Within r²SCAN, NbNiCo4 [F-43m] is found to have a V/N of 12.0 Å³/atom.
TaMo2N3 [Amm2] was studied in HSE12s, where its V/N equals 10.1 Å³/atom.
TiNbMoCu5 [P4/mmm] was studied in SOGGA, where its V/N equals 13.1 Å³/atom.
Within HSE06, PbLa2TiO6 [P21/c] is found to have a V/N of 14.6 Å³/atom.
YRhAu2 [I4/mmm] was studied in r²SCAN, where its V/N equals 18.2 Å³/atom.
Within vdW-DF-cx, BeHg3S2Se2 [Fmm2] (under biaxial strain of +2% in the (001) plane) is found to have a V/N of 24.2 Å³/atom.
InTaO4 [Cmmm] (ε_[100] = +2%, uniaxial) was studied in GGA-PBEsol, where its V/N equals 12.6 Å³/atom. Experimentally, unstrained InTaO4 (P2/c) has a volume of 11.98 Å³/atom (diffraction).
Within r²SCAN, Ti5Mo [Cmmm] is found to have a V/N of 16.9 Å³/atom.
Within HSE06, TaW2Ti [Imm2] is found to have a V/N of 16.4 Å³/atom.
Na4Ni3Pd3 [Cm] was studied in PET-OMat-S (machine-learned potential), where its V/N equals 19.3 Å³/atom.
SrIr2As2 [I4/mmm] was studied in GGA-PBEsol, where its V/N equals 19.6 Å³/atom.
Within r2SCAN+D3(BJ), 2H-SnS2 [P-3m1] (-1.6% biaxial strain in the (10-10) plane) is found to have a V/N of 22.4 Å³/atom.
Within optPBE-vdW, ordered Si0.5Ge0.5Se2O6 [P-1] is found to have a V/N of 13.9 Å³/atom.
TaB [Cmcm] was studied in HSE06, where its V/N equals 11.2 Å³/atom. As measured, it has a volume of 11.21 Å³/atom (diffraction).
ordered BaZn2Al0.5Ga0.5Sn [Amm2] was studied in r²SCAN, where its V/N equals 24.0 Å³/atom.
Within HSE06, CdHgZn4S2Te4 [C222] is found to have a V/N of 27.6 Å³/atom.
Ta4WCr [P4/mmm] was studied in GGA-PBEsol, where its V/N equals 16.2 Å³/atom.
ordered Sc0.8Ga0.2N [C2/m] was studied in r²SCAN, where its V/N equals 11.0 Å³/atom.
TiCu2Al3 [Pm] was studied in r²SCAN, where its V/N equals 14.2 Å³/atom.
SrMg2BiSb [Cmcm] was studied in GGA-PBEsol, where its V/N equals 29.4 Å³/atom.
Within PET-MAD-S 1.6 (machine-learned potential), Na2InYIBr5 [P1] is found to have a V/N of 34.6 Å³/atom.
PdNiO2 [R-3m] (under biaxial strain of -0.5% in the (0001) plane) was studied in MACE-MPA-0 (machine-learned potential), where its V/N equals 11.3 Å³/atom.
Within CHGNet 0.3.0 (machine-learned potential), B2AsP [P-4m2] (2:2 superlattice) is found to have a V/N of 12.7 Å³/atom.
TiPO4 [Cmcm] was studied in SOGGA11, where its V/N equals 11.4 Å³/atom. In experiments on it, the volume is 11.09 Å³/atom (diffraction).
Ir2CuAl4 [R-3m] was studied in r²SCAN, where its V/N equals 14.6 Å³/atom.
AgCuSb [F-43m] was studied in LDA, where its V/N equals 19.3 Å³/atom.
PbSnSSe [R-3m] was studied in PET-MAD-S 1.6 (machine-learned potential), where its V/N equals 27.1 Å³/atom.
Within WC, B19 MoRh (ε_[010] = -1.2%, uniaxial) is found to have a V/N of 14.3 Å³/atom.
Within PET-OMat-S (machine-learned potential), Ti3AuN [Pm-3m] (under biaxial strain of +1% in the (001) plane) is found to have a V/N of 14.3 Å³/atom.
Co2Fe [C2/c] (ε_[010] = -1.2%, uniaxial) was studied in EAM (force field), where its V/N equals 11.2 Å³/atom.
Within r²SCAN, MgIn2SeS3 [P1] is found to have a V/N of 26.4 Å³/atom.
Within MACE-MPA-0 (machine-learned potential), Pd2ZnAl [Fm-3m] is found to have a V/N of 14.5 Å³/atom.